Compound & Symmetry & System & Theory & Remark & Result & experiment \\
\hline
In12Mg2PSn10Te23 & Imm2 & - & r2SCAN+rVV10 & - & E_form -0.36 eV per atom & - \\
Be8Cl16Se10Sn5 & P-1 & - & DFT-r2SCAN & - & density 2.97 g/cm³; ΔE vs. competing phases 16 meV per atom; cohesive energy 3.53 eV per atom & - \\
Na3Al2(PO4)3 & Ia-3d & - & DFT-r2SCAN & - & calculated band-gap energy 6.39 eV & - \\
BaMg20B32 & P6/mmm & - & DFT-r2SCAN & - & E_form -0.13 eV per atom & - \\
Bi3ScS6 & Ia-3 & - & r2SCAN+rVV10, with faces that a learned potential relaxed and DFT didn't & - & formation energy of a 5 nm nanoparticle from MLIP-relaxed slabs (no DFT relaxation) -0.760 eV per atom & - \\
(10-12)-oriented PaPt3 surface & P63/mmc & - & DFT-r2SCAN & - & surface formation energy 1.69 J m-2 & - \\
Bi2Pd5 & I-42d & - & DFT-r2SCAN & - & density 11.49 g/cm³; ΔE vs. competing phases 211 meV per atom; cohesive energy 3.63 eV per atom; density of states at the Fermi level 0.47 per eV per atom & - \\
LiN2Ta & R-3m & - & DFT-r2SCAN & - & ion-clamped dielectric constant (r²SCAN) 8.53 & - \\
VFeB6 & Pmn21 & dilute Cu solute & DFT-r2SCAN & - & E_sol(Cu) 1.32 eV; solution energy of Cu at the solubility limit 1.32 eV; change in crystal volume on incorporating a single copper impurity 1.4 Å^3; heat of solution at saturation minus that from the element 0.00 eV & - \\
(40-41)-oriented N4Ta3W surface & P-6m2 & - & DFT-PBEsol & - & surface formation energy 2.70 J m-2 & - \\
IrSiTa & Pnma & - & DFT-r2SCAN & - & incompressibility 279 GPa & - \\
VMo7 & P4/mmm & (102) surface & DFT-r2SCAN & - & surface formation energy 3.18 J m-2 & - \\
(110)-oriented C5Cr2Ta5 surface & I4/mmm & - & DFT-r2SCAN & - & surface formation energy 1.78 J m-2 & - \\
Ga6Li10O38TeZn21 & P3 & - & DFT-r2SCAN & - & cell volume per atom 11.4 A^3/atom & - \\
Al3BC3 & P-3c1 & - & DFT-r2SCAN & - & cell volume per atom 11.4 A^3/atom & - \\
tetragonal double perovskite GaO6SbSr2 & - & - & DFT-HSE06 & - & calculated band-gap energy 3.24 eV & band gap 3.52 eV (powder, 295 K, diffuse reflectance) \\
(001)-oriented As23BeMg11SbSi12 surface & P1 & - & DFT-r2SCAN & may be polar & surface formation energy 0.84 J m-2 & - \\
(111)-oriented HgN2O6 surface & Pa-3 & - & HSE06, with the vacuum from r2SCAN+rVV10 & - & HSE06 ionisation potential (IP) 9.18 eV; E_vac − E_CBM (HSE06, most stable face) 5.35 eV & - \\
AgNb6Te & Cmcm & - & DFT-r2SCAN & - & incompressibility 119 GPa & - \\
Ta5C3N3 & C2/m & - & DFT-r2SCAN & - & E_form -0.89 eV per atom & - \\
Ba6SnO2 & C2/m & (11-2) surface & r2SCAN+rVV10 & - & surface formation energy 0.38 J m-2 & - \\
Na (elemental sodium) & P42/mnm & - & DFT-r2SCAN & - & magnetic moment per atom 0.00 μ_B/atom & - \\
In16PbS16Se7 & C2 & - & DFT-HSE06 & - & cell volume per atom 31.6 A^3/atom & - \\
(101)-oriented Ca2La3N4 surface & C2/m & - & DFT-r2SCAN & - & work function φ 2.49 eV & - \\